Calculations on a neutral vacant Al site in Ga2AlN3 [Imm2, #44] (30 atoms/cell) with DFT (PBEsol) yield a total spin moment ms of the cell of 3 Bohr magnetons and a highest spin moment of any atom of 0.444 Bohr magnetons.
With DFT (PBE), we obtain for the (001) face of Ta2VC3 [Immm, #71] (d_slab = 9.3 Å) a vacuum work function of 3.88 eV.
With DFT-LDA, we obtain for In5AlN2Sb4 [Pm, #6] a DOS within ~0.4 eV of EF of 0.188 states/eV per atom.
Calculations on a Sn-for-P substitution in Ga5PAs4 [R3m, #160] (substituted fraction x = 1/4) with DFT (PBEsol) yield a theoretical electronic gap between occupied and empty levels of 0.000 eV and a theoretical widest gap in the density of states around EF of 0.229 eV. As measured, GaP0.2As0.8 (alloy, F-43m) has a band gap of 1.67 eV (polycrystal, 1e+17 carriers per cm³, 300 K, direct, electroreflectance).
Calculations on the (11-20) face of GePbCSn [P3m1, #156] (d_slab = 4.0 Å) with DFT-LDA yield an ionization energy of 4.67 eV.
Calculations on the (010) face of In2GaAs2Sb [Imm2, #44] (d_slab = 6.4 Å) with WC yield a conduction band minimum below the vacuum level of 4.32 eV.
Calculations on the (100) surface of TiTaGe2Si2 [C2] (6.4 Å film) with PET-OMAD-S (machine-learned potential) yield an E_surf of 1.90 J/m².
With RPBE, we obtain for a neutral As-on-Al antisite (next to 4 As) in Al3PAs2 [I-4m2] (54-atom cell, from the pure elements) (remark: doubtful: it includes the strain energy of another functional's geometry) a formation energy E_f of 2.53 eV.
With r2SCAN+SOC, we obtain for the (001) surface of Pt [Fm-3m] (3.9 Å film) an E_surf of 2.08 J/m². In experiments on Pt (Fm-3m), the mean surface energy is 2.28 J/m² (at the melting point).
With rev-vdW-DF2, we obtain for P substituting for Se (site 1 of 3) in SnPtSSe3 [P3m1] (1 in 12) a DOS within ~0.4 eV of EF of 0.242 states/eV per atom.
With WC, we obtain for Ca2InN [Cmcm] a cell volume per atom of 21.4 Å^3/atom. As measured, it has a volume of 22.16 Å³/atom (diffraction).
Calculations on FeB-type titanium monosilicide with DFT-LDA yield a DOS within ~0.2 eV of EF of 0.321 states/eV per atom.
Calculations on a free-standing 2D crystal of LiSbO2 [P4mm, #99] (1-layer slab) with DFT (r2SCAN) yield an electron effective mass m* of 0.34 m_e.
Calculations on the (001) face of PtSn4 [Ccce, #68] (d_slab = 13.1 Å) with WC yield a vacuum work function of 4.17 eV. As measured, PtSn4 (orthorhombic PtSn4, Ccce) has a work function of 4.7 eV (film, (010) face, photoemission secondary electron cut-off).
Calculations on Mg6ZnCdS8 [P-1, #2] with optB88-vdW (remark: doubtful: it includes the strain energy of another functional's geometry) yield an E_f of -1.41 eV atom⁻¹.
Calculations on a N substitutional in α-germanium (substituted fraction x = 1/32) with DFT-LDA (remark: doubtful: it includes the strain energy of another functional's geometry) yield a substitution energy E_sub of 1.38 eV.
Calculations on RhCoAl2 [P4/mmm, #123] with DFT (PBE) yield a DOS within ~0.4 eV of EF of 0.357 states/eV per atom, a spin polarisation near the Fermi level of 17.71 % and a highest spin moment of any atom of 0.308 Bohr magnetons.
With DFT (r2SCAN), we obtain for a sheet of Cr2MoS6 [C2/m] (2 layers) a DOS within ~0.2 eV of EF of 0.472 states/eV per atom, a spin polarisation near the Fermi level of 26.95 % and a highest spin moment of any atom of 1.845 Bohr magnetons.
With DFT (PBEsol), we obtain for a neutral vacant O site (next to 1 Si) in Hf2GeSiO8 [I-4, #82] (24 atoms/cell) a maximum atomic displacement in the host lattice of 0.217 Å.
Calculations on Pt19AuHg4P4 [I4/mmm, #139] with MS2 yield a DOS within ~0.4 eV of EF of 0.409 states/eV per atom.
With LAK, we obtain for Ti2WNbSi4 [Pmm2, #25] a DOS within ~0.4 eV of EF of 0.432 states/eV per atom.
Calculations on the (010) face of Pt2SSe2Te [Cm, #8] (d_slab = 5.7 Å) with DFT (r2SCAN) yield a vacuum work function of 5.34 eV.
Calculations on PtNi4 [C2/m] with EAM (force field) (remark: without LO-TO splitting) yield a top zone-centre optical mode of 297 1/cm.
With MACE-MPA-0+D3(BJ) (machine-learned potential), we obtain for the (110) face of cubic zinc telluride (d_slab = 13.1 Å) an E_surf of 0.41 J/m². Experiment gives the (110) surface of ZnTe (F-43m) a surface energy of 0.56 J/m² ((110) face, fracture energy, fracture experiments).